Calculated properties

When Mg3SnSi2O8 (C2/m) is calculated with DD-RSH-CAM, the calculated smallest valence-to-conduction band gap at the same k-point is 4.707 eV.

When As2Ga3P (I-4m2, #119) is calculated with r²SCAN, the calculated smallest valence-to-conduction band gap at the same k-point is 1.350 eV.

We ran GW (G₀W₀@PBEsol) on AsF6RbTl2 (Fm-3m, #225) and found that its calculated smallest valence-to-conduction band gap at the same k-point is 4.514 eV and its median energy of optical transitions is 9.779 eV.

We ran HSE06+D3(BJ) on C7H6N4S (P-1, #2) (at 1 GPa) and found that its calculated smallest valence-to-conduction band gap at the same k-point is 2.845 eV.

We ran HSE06 on a two-dimensional crystal of tungsten molybdenum sulfide (WMoS4) and found that its calculated smallest valence-to-conduction band gap at the same k-point is 2.204 eV.

We ran HSEsol on Al5InP2Sb4 (Cm, #8) and found that its calculated smallest valence-to-conduction band gap at the same k-point is 0.936 eV.

When beta-NaFeO2-type MgN2Si (at 6 GPa) is calculated with HSE06, the calculated smallest valence-to-conduction band gap at the same k-point is 6.356 eV and the median energy of optical transitions is 11.21 eV. Measurements on MgN2Si (Pna21) find a smallest direct gap of 6.35 eV (film, optical transmittance).

We ran WC on yttrium gold tin sulfide (YAuSnS3) (Cmcm, #63) (+1.5% biaxial strain in the (001) plane) and found that its calculated smallest valence-to-conduction band gap at the same k-point is 1.019 eV.

We ran HSE06 on strontium calcium copper oxide (SrCaCu4O4) (I-4m2, #119) and found that its calculated smallest valence-to-conduction band gap at the same k-point is 3.018 eV and its hole effective mass (harmonic mean over directions) is 3.545 m0.

When tetragonal zircon BiO4V (+1.6% biaxial strain in the (100) plane) is calculated with PBEsol, the calculated smallest valence-to-conduction band gap at the same k-point is 2.572 eV.

When Al4S3Te3 (Cm, #8) is calculated with HSE06, the calculated smallest valence-to-conduction band gap at the same k-point is 3.311 eV.

When Bi3Ca8O2P (Amm2, #38) is calculated with PBEsol, the calculated smallest valence-to-conduction band gap at the same k-point is 1.149 eV.

We ran SCAN on lead mercury zinc selenide (PbHgZn2Se4) (P3m1, #156) (remark: doubtful: the cell isn't fully relaxed) and found that its calculated smallest valence-to-conduction band gap at the same k-point is 1.170 eV.

We ran HSE06 on Cu2CdCl4 (I-42m) (on the lattice of Cu2ZnCl4) and found that its calculated smallest valence-to-conduction band gap at the same k-point is 2.575 eV.

We ran PBEsol on silver lithium iridium hydride (AgLi2IrH6) (P-3m1, #164) (+1% biaxial strain in the (0001) plane) and found that its calculated smallest valence-to-conduction band gap at the same k-point is 2.384 eV.

We ran r²SCAN on BaCu2Se4Si (I222, #23) (+1.6% uniaxial strain along [100], other dimensions held) and found that its calculated smallest valence-to-conduction band gap at the same k-point is 0.982 eV. Experiment gives unstrained BaCu2Se4Si (P3221) a band gap of 2.62 eV (powder).